{"compound": "open-framework Si (Si24)", "space_group": "No. 63", "system": "(001) in-plane biaxial strain of -0.75%", "method": "SCC-DFTB (tight binding)", "atomic volume [A^3/atom]": 21.8, "measured": "unstrained Si (Fd-3m): volume = 20.02 Å³/atom (300 K, diffraction)"}
{"compound": "intermetallic Ru₃Cu", "space_group": "No. 25", "method": "DFT (LDA)", "DOS near EF (about ±0.2 eV) [states/eV per atom]": 1.141, "mean carrier speed at the Fermi energy [10⁵ m/s]": 2.980}
{"compound": "Ag₂HgO₂ (silver mercury oxide)", "space_group": "No. 139", "method": "DFT-PBE", "atomic volume [A^3/atom]": 16.6, "measured": "Ag2HgO2 (P43212): volume = 16.05 Å³/atom (diffraction)"}
{"compound": "Pb₂SnTiO₆ (lead tin titanium oxide)", "space_group": "No. 225", "system": "P = 6 GPa", "method": "PBE+U", "theoretical bandgap energy [eV]": 2.70}